Simulation summary

O1 Ti3 (P6_322, no. 182) by r²SCAN => formation energy -1.51 eV/atom
Ag1 O4 Re1 (I4_1/a, no. 88) by r2SCAN+rVV10 => formation energy -1.43 eV/atom; vs experimental value: formation enthalpy -735.8 kJ/mol (evaluated thermochemical data)
Li1 O5 Si1 Ta1 (Cc, no. 9) by PBE0 => formation energy -2.88 eV/atom
Al2 Ca1 Zn1 (Cmcm, no. 63) by r²SCAN => formation energy -0.27 eV/atom
Ga2 Ir3 La1 (P6/mmm, no. 191) by r²SCAN => formation energy -0.75 eV/atom
Zr2Mo3Al (P63/mmc) by r²SCAN => formation energy -0.27 eV/atom
Be1 Li1 N1 (P4/nmm, no. 129) by rev-vdW-DF2 => formation energy -0.96 eV/atom
Pt1 Sn1 Zn1 (Pnma, no. 62) by r2SCAN+rVV10 => formation energy -0.43 eV/atom
In3 Mg1 (Pm-3m, no. 221) by r²SCAN => formation energy -0.07 eV/atom
Br3 Cl2 I1 (C2/c, no. 15) by rev-vdW-DF2 => formation energy -0.06 eV/atom
Na3 Sb1 Tl5 (P6_3/mcm, no. 193) by r²SCAN => formation energy -0.14 eV/atom
Br1 Cl2 Ga1 (C2/m, no. 12) by rev-vdW-DF2 => formation energy -1.06 eV/atom
MgAuGa4 (I4/mcm) by r²SCAN => formation energy -0.13 eV/atom
Br3 Nd1 O3 Y2 (P4/nmm, no. 129) by r²SCAN => formation energy -3.20 eV/atom
Y2CuAl (Fm-3m) by r²SCAN => formation energy -0.31 eV/atom
O3 Pb1 Sr1 (Cmcm, no. 63) by r²SCAN => formation energy -1.91 eV/atom; vs experimental value: O3 Pb1 Sr1 (Pnma): formation enthalpy -949.4 kJ/mol (powder, 298.15 K, isoperibol solution calorimetry in 6M HCl)
Cu1 K1 Te3 Ti1 (C222_1, no. 20) by r²SCAN => formation energy -0.78 eV/atom
Al9 Ir3 La2 (Cmcm, no. 63) by r²SCAN => formation energy -0.89 eV/atom
Be1 La1 Si3 Th1 (Pmm2, no. 25) by r2SCAN+rVV10 => formation energy -0.68 eV/atom
Ga3 Rh1 (P4_2/mnm, no. 136) by r2SCAN+D4 => formation energy -0.43 eV/atom; vs experimental value: formation enthalpy -179 kJ/mol (by direct synthesis calorimetry)
Bi1 K5 O4 W1 (P2_1, no. 4) by r²SCAN => formation energy -1.69 eV/atom
Mo1 Te2 Zr6 (P-62m, no. 189) by GGA-PBEsol => formation energy -0.49 eV/atom
CaP4 (P21/c) by r²SCAN => formation energy -0.60 eV/atom
Na2 Ni1 P1 (Cmcm, no. 63) by r²SCAN => formation energy -0.38 eV/atom